First-principles data

| Formula | Space group | Theory | Remark | Result | experiment |
|---|---|---|---|---|---|
| K2Fe2MoO5 | C2 | r²SCAN+U | - | maximum local magnetic moment 4.01 μ_B; Js 0.47 T; min(E_non-FM) − EFM -17 meV per magnetic atom | - |
| CrFe2SnGe2 | Amm2 | r2SCAN meta-GGA | - | maximum local magnetic moment 2.19 μ_B; Js 0.73 T; abs(P(EF)) 9 %; min(E_non-FM) − EFM 17 meV per magnetic atom | - |
| Mo2CrB6 | P6/mmm | r2SCAN meta-GGA | - | maximum local magnetic moment 2.22 μ_B; Js 0.00 T; abs(P(EF)) 0.0 %; min(E_non-FM) − EFM -3 meV per magnetic atom | - |
| La2AuN | P6_3/mmc | r2SCAN meta-GGA | - | maximum local magnetic moment 0.09 μ_B; Js 0.09 T; abs(P(EF)) 13 %; min(E_non-FM) − EFM 2 meV per magnetic atom | - |
| U3O6F | P2_1/m | r2SCAN meta-GGA | - | maximum local magnetic moment 1.68 μ_B; Js 0.47 T; min(E_non-FM) − EFM 20 meV per magnetic atom | - |
| MgFeInS4 | P2_1/m | r2SCAN meta-GGA | - | maximum local magnetic moment 3.52 μ_B; Js 0.00 T; min(E_non-FM) − EFM -187 meV per magnetic atom | - |
| Y2Fe3Ir | R-3m | r2SCAN meta-GGA | - | maximum local magnetic moment 2.82 μ_B; Js 0.76 T; abs(P(EF)) 41 %; min(E_non-FM) − EFM 129 meV per magnetic atom | - |
| W2Mo2N3F9 | P1 | r²SCAN+U | - | maximum local magnetic moment 1.36 μ_B; Js 0.00 T; min(E_non-FM) − EFM -8 meV per magnetic atom | - |
| Ca3CoFe4O12 | I4_1/acd | r²SCAN+U | - | maximum local magnetic moment 3.70 μ_B; Js 0.15 T; min(E_non-FM) − EFM -157.1 meV per magnetic atom | - |
| KNiCoS2 | I-4m2 | r2SCAN meta-GGA | the magnetic order is undecided | maximum local magnetic moment 2.21 μ_B; Js 0.00 T; abs(P(EF)) 0.0 %; min(E_non-FM) − EFM -3 meV per magnetic atom | - |
| La3In | P6_3/mmc | r2SCAN meta-GGA | the magnetic order is undecided | maximum local magnetic moment 0.13 μ_B; Js 0.06 T; abs(P(EF)) 13 %; min(E_non-FM) − EFM 2 meV per magnetic atom | - |
| MgRh2As | Fm-3m | r²SCAN+rVV10 | - | maximum local magnetic moment 0.47 μ_B; Js 0.20 T; abs(P(EF)) 60 %; min(E_non-FM) − EFM 28.2 meV per magnetic atom | - |
| K3Mg2Ti2F13 | I4/mmm | r²SCAN+U | - | maximum local magnetic moment 0.66 μ_B; Js 0.00 T; min(E_non-FM) − EFM -15 meV per magnetic atom | - |
| VF3 | R-3c | r²SCAN+U+rVV10 | - | maximum local magnetic moment 1.54 μ_B; Js 0.49 T; min(E_non-FM) − EFM 3 meV per magnetic atom | - |
| LiFeP | P4/nmm | r2SCAN meta-GGA | - | maximum local magnetic moment 2.37 μ_B; Js 0.00 T; min(E_non-FM) − EFM -168 meV per magnetic atom | - |
| Ta2MnFe5B2 | P4/mbm | DFT (PBE) | - | maximum local magnetic moment 2.35 μ_B; Js 0.00 T; abs(P(EF)) 0.0 %; min(E_non-FM) − EFM -2 meV per magnetic atom | - |
| LuZr4Pb3Se | P-31m | r2SCAN meta-GGA | - | maximum local magnetic moment 0.33 μ_B; Js 0.03 T; abs(P(EF)) 25 %; min(E_non-FM) − EFM 3 meV per magnetic atom | - |
| Ba7Gd2O10 | R-3m | HSE06 hybrid DFT | - | maximum local magnetic moment 6.87 μ_B; Js 0.00 T | - |
| GdPd3 | Pm-3m | DFT (PBE) | - | maximum local magnetic moment 6.94 μ_B; Js 0.00 T; abs(P(EF)) 0.0 %; min(E_non-FM) − EFM -2 meV per magnetic atom | saturation moment per atom = 1.75 μB (cubic AuCu3 type, 1.8 K, isothermal magnetisation) |
| MnReCl6 | R3 | r²SCAN+U | - | maximum local magnetic moment 4.48 μ_B; Js 0.00 T; min(E_non-FM) − EFM -11 meV per magnetic atom | - |
| Na3CoO3 | P-1 | r2SCAN meta-GGA | - | maximum local magnetic moment 2.67 μ_B; Js 0.00 T; min(E_non-FM) − EFM -2 meV per magnetic atom | - |
| SrMnTc2O6 | R3 | r²SCAN+U | - | maximum local magnetic moment 4.24 μ_B; Js 0.49 T | - |
| Cs3NiCl5 | C2/m | r²SCAN+U | - | maximum local magnetic moment 1.66 μ_B; Js 0.00 T; min(E_non-FM) − EFM -7 meV per magnetic atom | - |
| CrOF2 | Cc | r²SCAN+U+rVV10 | - | maximum local magnetic moment 1.85 μ_B; Js 0.55 T; min(E_non-FM) − EFM 1 meV per magnetic atom | - |
| Sc3Zr3BeP2 | P-62m | r2SCAN meta-GGA | - | maximum local magnetic moment 0.19 μ_B; Js 0.15 T; abs(P(EF)) 23 %; min(E_non-FM) − EFM 7 meV per magnetic atom | - |
| Ra2MnReO6 | P-3m1 | r2SCAN meta-GGA | - | maximum local magnetic moment 2.09 μ_B; Js 0.00 T | - |
| K4CuFeS4 | I222 | r2SCAN meta-GGA | - | maximum local magnetic moment 3.55 μ_B; Js 0.00 T; min(E_non-FM) − EFM -5 meV per magnetic atom | - |
| SrMn2O4 | Ama2 | r2SCAN meta-GGA | - | maximum local magnetic moment 3.15 μ_B; Js 0.00 T; min(E_non-FM) − EFM -45 meV per magnetic atom | - |
| TaV4Mn5 | I4/mmm | r2SCAN meta-GGA | - | maximum local magnetic moment 2.79 μ_B; Js 0.16 T; abs(P(EF)) 19 % | - |
| Na2IrO3 | C2/m | r²SCAN+rVV10 | the magnetic order is undecided | maximum local magnetic moment 0.45 μ_B; Js 0.00 T; abs(P(EF)) 0.0 %; min(E_non-FM) − EFM -1 meV per magnetic atom | ordered moment = 0.22 μB (single crystal, for Ir, single-crystal neutron diffraction) |
| NaCrH4 | P2_1 | r2SCAN meta-GGA | - | maximum local magnetic moment 2.15 μ_B; Js 0.00 T; min(E_non-FM) − EFM -32 meV per magnetic atom | - |
| CaFe2Cl6 | C2/m | r²SCAN+U+rVV10 | the magnetic order is undecided | maximum local magnetic moment 3.62 μ_B; Js 0.00 T; min(E_non-FM) − EFM 0.0 meV per magnetic atom | - |